Computed values

* KCu$_{14}$Ag$_{3}$ (space group P-3m1): r2SCAN meta-GGA density 6.98 g/cm³, energy above competing phases 58 meV/atom, cohesive energy 3.50 eV/atom, states at Fermi level 0.30 per eV per atom
* Y$_{9}$N$_{11}$ (space group P4/mmm): r2SCAN meta-GGA mean surface energy of the equilibrium shape 0.34 J/m², share of the equilibrium shape on its main form of face 77 %, flatness of the equilibrium shape 6.75, elongation of the equilibrium shape 1, sphericity of the equilibrium shape 0.52, formation energy of a 5 nm particle -1.625 eV per atom
* UCo$_{2}$Ni$_{3}$ (space group R3m): r2SCAN meta-GGA calculated band gap 0.00 eV
* Ca$_{3}$LaAs$_{3}$ (space group R3c), point defect H$_\text{i}$: r2SCAN+rVV10, against HSE06's band edges defect's donor level, below the conduction-band bottom 0.70 eV, defect's acceptor level, above the valence-band top 0.33 eV, defect's deepest level, from the nearer band edge 0.33 eV, formation energy of interstitial H⁺ at the valence-band top 0.97 eV
* MgTaNb2 (space group P4/nmm): r2SCAN+rVV10 density 8.62 g/cm³, energy above competing phases 133 meV/atom, cohesive energy 5.79 eV/atom, states at Fermi level 1.05 per eV per atom
* LiSbO$_{3}$ (lithium antimonate) (space group R3c), (11-20)-oriented surface, against: InP: HSE06, as a correction to r2SCAN+rVV10 (remark: about 1.4 eV less on a face of like energy) ionisation energy by HSE06 9.45 eV, electron affinity by HSE06 5.65 eV
* SiS$_{2}$ (silicon disulfide) (space group P4$_{2}$/nmc): HSE06 hybrid DFT calculated band gap 2.65 eV
* CsLi$_{2}$Sb (space group Cmcm): r2SCAN+rVV10 calculated least direct gap 0.67 eV
* SrCu16In8B7HSe31 (space group P1): r2SCANh calculated band gap 1.02 eV
* Li7CuGa8Te16 (space group P-4), (211) surface: r2SCAN meta-GGA surface energy 0.46 J/m2
* Ba$_{24}$Ir(BO$_{3}$)$_{8}$P$_{7}$(0001) (space group P3m1): r2SCAN meta-GGA (remark: may be polar) surface energy 0.60 J/m2
* Ba3YIn2O4 (space group P-42m): r2SCAN meta-GGA bulk modulus 52 GPa
* Rh$_{2}$Hf$_{3}$O$_{9}$ (space group C2/c): r2SCAN meta-GGA calculated band gap 1.20 eV
* K$_{2}$Cu$_{2}$PtS$_{4}$ (space group C2/m): r2SCAN meta-GGA volume 19.9 Å³/atom
* LuCuSe$_{2}$(100) (space group Pnma): r2SCAN meta-GGA surface energy 0.49 J/m2
* KHf$_{4}$Cu$_{2}$Si$_{4}$P$_{2}$Se$_{2}$F (space group I4/mmm): r2SCAN+rVV10 formation energy -1.13 eV/atom
* GeSi3 (space group P-3m1), (10-10) surface: r2SCAN meta-GGA surface energy 1.22 J/m2
* CeNiCu (space group Pnma): r2SCAN meta-GGA largest atomic moment 0.46 μB, magnetisation 0.13 T, size of the spin polarisation at Fermi level 28 %, lead of parallel spins over the best other order 5.9 meV per magnetic atom
* CsGaC$_{9}$Te$_{2}$ (space group P2/m): r2SCAN+rVV10 volume 22.1 Å³/atom
* scheelite hafnium germanate, point defect V$_\text{O}^{×}$, in the oxygen-rich limit: HSE06 hybrid DFT formation energy 4.30 eV
* Zr$_{6}$CuAu$_{2}$(11-21) (space group P-62m): r2SCAN meta-GGA surface energy 1.56 J/m2
* Sr$_{3}$Sc$_{2}$O$_{5}$Te (space group P4/mmm): derived from HSE06, and from the study of doping limits (r2SCAN, against HSE06's band edges) span between the two doping limits 2.86 eV
* LiAg$_{2}$P$_{3}$S$_{9}$ (space group C2/m): r2SCAN+rVV10 bulk modulus 26 GPa
* MgCrO4 (space group Cmcm): r2SCAN+U volume 12.1 Å³/atom; vs measured: volume = 11.78 Å³/atom (diffraction)